nickeline (NiAs) (space group P63/mmc) was studied in r2SCAN+rVV10, where its volume equals 14.0 Å³ per atom. In experiments on it, the volume is 14.07 Å³/atom (diffraction).
Within GGA-PBE, fluorite CdF2 (space group Fm-3m) is found to have a volume of 13.8 Å³ per atom. Measurements on it find a volume of 13.03 Å³/atom (diffraction).
TiSn2S6 (space group P-3m1) was studied in PBE+D3(BJ), where its volume equals 21.1 Å³ per atom.
tetragonal Al₂Ga₃As₃Sb₂ (space group I4̄m2, no. 119) (external pressure of 1.5 GPa) was studied in GGA-PBE, where its volume equals 25.5 Å³ per atom.
hexagonal Al₃Ta₂Sc₂ (space group P6/mmm, no. 191) (+1% equibiaxial strain in (0001)) was studied in PET-OMat-S (machine-learned potential), where its volume equals 18.7 Å³ per atom.
Within GGA-PBEsol, tetragonal HgPdSr₂O₄ (space group P4/mmm, no. 123) is found to have a volume of 17.7 Å³ per atom.
Within GGA-PBEsol, ZrRh (space group Pm-3m) is found to have a volume of 17.2 Å³ per atom. Measurements on it find a volume of 17.24 Å³/atom (diffraction).
Within GGA-PBEsol, monoclinic InSc₄YN₆ (space group Cm, no. 8) is found to have a volume of 12.0 Å³ per atom.
HfTiFe2H2 (space group Amm2) (+0.8% biaxial strain in the (001) plane) was studied in PET-OMat-S (machine-learned potential), where its volume equals 10.4 Å³ per atom.
Within PET-OMat-S (machine-learned potential), B3N2As (space group P3m1) is found to have a volume of 8.3 Å³ per atom.
ThTi2O6 (space group C2/c) (-0.5% uniaxial strain along [010]) was studied in r2SCAN meta-GGA, where its volume equals 12.1 Å³ per atom. Experiment gives unstrained ThTi2O6 (C2/c) a volume of 12.07 Å³/atom (diffraction).
SiO2 (space group Fd-3m) (+0.5% biaxial strain in the (111) plane) was studied in PET-OMAD-S+D3(BJ) (machine-learned potential), where its volume equals 17.1 Å³ per atom. In experiments on unstrained SiO2 (Fd-3m), the volume is 15.04 Å³/atom (diffraction).
Within GGA-PBEsol, zinc-blende InP (space group F4̄3m, no. 216) (+3% equibiaxial strain in (001)) is found to have a volume of 25.9 Å³ per atom. Experiment gives unstrained InP (F-43m) a volume of 25.41 Å³/atom (diffraction).
cubic TiZrBa₂O₆ (space group Fm3̄m, no. 225) was studied in DFT-LDA, where its volume equals 13.2 Å³ per atom.
Within LAK, CsCl-type RuV is found to have a volume of 13.8 Å³ per atom. When it is measured, the volume is 13.37 Å³/atom (diffraction).
Within GGA-PBEsol, SnS2O6 (space group Pa-3) is found to have a volume of 14.2 Å³ per atom.
Within GGA-PBE, trigonal MoTiN₂ (space group P3m1, no. 156) is found to have a volume of 10.0 Å³ per atom.
orthorhombic TiZrCaSrO₆ (space group Pmm2, no. 25) was studied in rigid-ion Morse (force field), where its volume equals 13.0 Å³ per atom.
trigonal Sn₂CGe (space group P3m1, no. 156) was studied in AM05, where its volume equals 22.4 Å³ per atom.
Within MACE-MPA-0 (machine-learned potential), rhombohedral ordered W₀.₅Mo₀.₅N (space group R3, no. 146) is found to have a volume of 9.9 Å³ per atom.
chalcopyrite InAgS₂ (space group I4̄2d, no. 122) (-3% equibiaxial strain in (110)) was studied in GGA-PBEsol, where its volume equals 23.2 Å³ per atom. Experiment gives unstrained InAgS2 (I-42d) a volume of 24.16 Å³/atom (diffraction).
Within GGA-PBE, tetragonal NiPtCo₃Si₅ (space group P4mm, no. 99) is found to have a volume of 11.7 Å³ per atom.
orthorhombic Al₄Pt (space group Ccce, no. 68) was studied in revTPSS, where its volume equals 17.3 Å³ per atom.
tetragonal Cu₃YBa₂O₈ (space group P4/mmm, no. 123) (+2% equibiaxial strain in (001)) was studied in r2SCAN meta-GGA, where its volume equals 12.7 Å³ per atom.